Computed values

cubic antimony selenoiodide (F-43m, cubic) / HSE06 hybrid DFT / computed least direct gap: 2.07 eV
monoclinic copper(II) iodide (C2/m, monoclinic) / HSE06 hybrid DFT / computed least direct gap: 0.40 eV
monoclinic Pd₂IBr₃ (C2, monoclinic) / HSE06+D3 / computed least direct gap: 1.87 eV / density: 6.11 g/cm³ / energy above competing phases: 5 meV/atom
HgAuF4 (P-1) / r2SCAN meta-GGA / computed least direct gap: 1.58 eV
LiCuGa2Te4 (I-42m) / HSE06 hybrid DFT / computed least direct gap: 1.10 eV
cubic cesium tin chloride / r2SCAN+rVV10 / computed least direct gap: 0.81 eV [lab value: band gap = 2.83 eV (cubic perovskite, powder, 300 K, UV-visible diffuse reflectance)]
tetragonal AuKCl₂ (I4/mcm, tetragonal) / HSE06 hybrid DFT / computed least direct gap: 4.32 eV
CoO(OH) (Pca21) / r2SCAN+rVV10 / computed least direct gap: 1.47 eV
rhombohedral Mo₂LiS₄F (R-3m, rhombohedral) / HSE06 hybrid DFT / computed least direct gap: 2.13 eV
matlockite-type bismuth oxyiodide / r2SCAN+rVV10 / computed least direct gap: 2.18 eV [lab value: smallest direct gap = 1.94 eV (298 K, optical absorption)]
LiCuGe3Te4 (R3m) / HSE06 hybrid DFT / computed least direct gap: 1.07 eV
rhombohedral SnPtBr₆ (R-3, rhombohedral) / HSE06 hybrid DFT / computed least direct gap: 1.83 eV
CsLiHfF6 (P312) / HSE06 hybrid DFT / computed least direct gap: 9.07 eV / density: 4.18 g/cm³ / energy above competing phases: 7 meV/atom
LuAgF4 (I4/mcm) / HSE06 hybrid DFT / computed least direct gap: 4.51 eV
rhombohedral BeLi₃BrF₄ (R3m, rhombohedral) / HSE06 hybrid DFT / computed least direct gap: 7.45 eV
tetragonal sodium lanthanum oxide (I4₁/amd, tetragonal) / HSE06 hybrid DFT / computed least direct gap: 4.74 eV
monoclinic CrSc₂Rb₃O₆ (C2/m, monoclinic) / DFT (PBEsol) / computed least direct gap: 1.80 eV
ThAsI (R-3m) / HSE06 hybrid DFT / computed least direct gap: 1.83 eV
monoclinic CaSrSi₂N₄ (P2₁, monoclinic) / HSE06 hybrid DFT / computed least direct gap: 4.79 eV
rhombohedral IrNaTe₂ (R-3m, rhombohedral) / HSE06 hybrid DFT / computed least direct gap: 1.60 eV
orthorhombic Ta₂SrLi₂O₇ (Cmcm, orthorhombic) / r2SCAN meta-GGA / computed least direct gap: 2.87 eV [lab value: optical gap = 3.9 eV (roughly, at an unstated temperature, by diffuse reflectance, on a powder)]
rhombohedral TlKO₂ (R-3m, rhombohedral) / HSE06 hybrid DFT / computed least direct gap: 2.20 eV
K3MoReO8 (R3m) / HSE06 hybrid DFT / computed least direct gap: 4.64 eV
ZrO2 (P-3m1) / HSE06+D3 / computed least direct gap: 6.04 eV / density: 5.03 g/cm³ [lab value: ZrO2 (monoclinic, P21/c): smallest direct gap = 5.3 eV (electron energy loss spectroscopy); ZrO2 (phase not stated): density = 6.1 g/cm³ (structural zirconia ceramic)]